compound, space group, system, functional, volume per atom [Å3/atom], measured
Bi8Te9 (bismuth telluride), R-3m, -2% biaxial strain in the (0001) plane, rVV10, 35.6, unstrained Bi8Te9 (R-3m): volume = 34.02 Å³/atom (diffraction)